Calculations on orthorhombic InGaS₂Se (Cmc2₁) (-0.75% uniaxial strain along [010]) with HSE06+D3(BJ) yield a calculated smallest direct gap of 2.579 eV, an energy relative to the unstrained cell of 0.174 meV/atom and a uniaxial stress, positive in tension of -0.350 GPa.
With AM05, we obtain for orthorhombic Cs₂Rb₂K₃NaS₄ (Fmm2) a calculated smallest direct gap of 2.238 eV.
With HSE06, we obtain for rhombohedral YAgOTe (R-3m) a calculated smallest direct gap of 0.953 eV.
With HSE06, we obtain for orthorhombic RbK₂F₃ (rubidium potassium fluoride) (Immm) a calculated smallest direct gap of 7.143 eV.
Calculations on trigonal GaGeO₃ (P-31m) (on the lattice of GaSiO3) with DD-RSH-CAM yield a calculated smallest direct gap of 6.756 eV.
Calculations on orthorhombic SrSc₂O₄ (strontium scandium oxide) (Ama2) (+1% biaxial strain in the (010) plane, other dimensions held) with HISS yield a calculated smallest direct gap of 5.784 eV.
Calculations on wurtzite BP (+1.6% uniaxial strain along [0001]) with CAM-B3LYP yield a calculated smallest direct gap of 6.735 eV. Experiment gives BP (F-43m) a smallest direct gap of 4.25 eV (film, photo- and electroreflectance).
Calculations on gittinsite (CaZrSi₂O₇) with HSE06 yield a calculated smallest direct gap of 6.607 eV.
With HSE12, we obtain for NaHS (P21/m) a calculated smallest direct gap of 4.724 eV.
Calculations on Sr2BiNbO6 (R-3) (on the lattice of Ba2BiNbO6) with WC yield a calculated smallest direct gap of 2.222 eV.
Calculations on hexagonal Na₃P (P6₃/mmc) with PBEsol yield a calculated smallest direct gap of 0.436 eV.
Calculations on monoclinic CdPb₂I₆ (cadmium lead iodide) (C2/m) with HISS yield a calculated smallest direct gap of 3.437 eV.
With GW (G0W0 from HSE06), we obtain for rhombohedral TlCu₂InCl₆ (thallium copper indium chloride) (R-3) (at 2 GPa) a calculated smallest direct gap of 3.784 eV.
With DD-r2SCANH+SOC, we obtain for trigonal CsAgPbF₆ (cesium silver lead fluoride) (P312) a calculated smallest direct gap of 6.273 eV.
Calculations on rhombohedral LiAgPb₂I₆ (lithium silver lead iodide) (R3) (at 2 GPa) with HSE06 yield a calculated smallest direct gap of 3.316 eV.
With HSE06, we obtain for tetragonal YScCu₂O₂Te₂ (P4mm) a calculated smallest direct gap of 1.971 eV.
With PBEsol+D3(BJ), we obtain for wurtzite CdSe (P63mc) (+1% biaxial strain in the (10-10) plane) a calculated smallest direct gap of 0.483 eV. Experimentally, unstrained CdSe (P63mc) has a band gap of 1.7 eV (bulk).
With GW (G0W0 from PBEsol), we obtain for tetragonal Mg₃Zn₂O₅ (magnesium zinc oxide) (I4/mmm) a calculated smallest direct gap of 5.028 eV.
With DD-PBE0, we obtain for CdI2-type HfSe₂ (+1.6% uniaxial strain along [1-100], other dimensions held) a calculated smallest direct gap of 1.979 eV. Measurements on unstrained HfSe2 (1T, P-3m1) find a smallest direct gap of 2.02 eV (reflectivity).
Calculations on trigonal SrCd₂O₃ (strontium cadmium oxide) (P-3m1) with LDA yield a calculated smallest direct gap of 0.966 eV.
Calculations on alpha-SnS (+3% biaxial strain in the (001) plane, other dimensions held) with PBEsol yield a calculated smallest direct gap of 0.937 eV. Experiment gives unstrained SnS (alpha-SnS, orthorhombic Pnma) a smallest direct gap of 1.3 eV (single crystal, 300 K, spectroscopic ellipsometry).
With DD-RSH-CAM, we obtain for tetragonal Sr₄Sb₂O (I4mm) (+1.2% biaxial strain in the (001) plane) a calculated smallest direct gap of 1.970 eV.
Calculations on tetragonal La₂Zr₂O₅Te₂ (I4/mmm) (at 9 GPa) with CAM-B3LYP yield a calculated smallest direct gap of 4.104 eV.
With HSE06, we obtain for cubic Cs₂SrCaBr₆ (cesium strontium calcium bromide) (Fm-3m) a calculated smallest direct gap of 5.449 eV.